Calculated properties

Measurements on MnWO4 (P2/c) find a bulk modulus of 131 GPa (single crystal, high-pressure single-crystal diffraction of Macavei and Schulz). Within r2SCAN+U, MnWO4 (P2/c) is found to have a B$_0$ of 139 GPa. Measurements on BaSnO3 (cubic, Pm-3m) find a bulk modulus of 146 GPa (ceramic). BaSnO$_3$ (P6$_3$/mmc, No. 194) was studied in DFT-r2SCAN, where its B$_0$ equals 146 GPa. Na4W5S20 (P1) was studied in r2SCAN+rVV10, where its B$_0$ equals 26 GPa. Within DFT-r2SCAN, Ag$_2$TeO$_3$ (P2$_1$/c, No. 14) is found to have a B$_0$ of 38 GPa.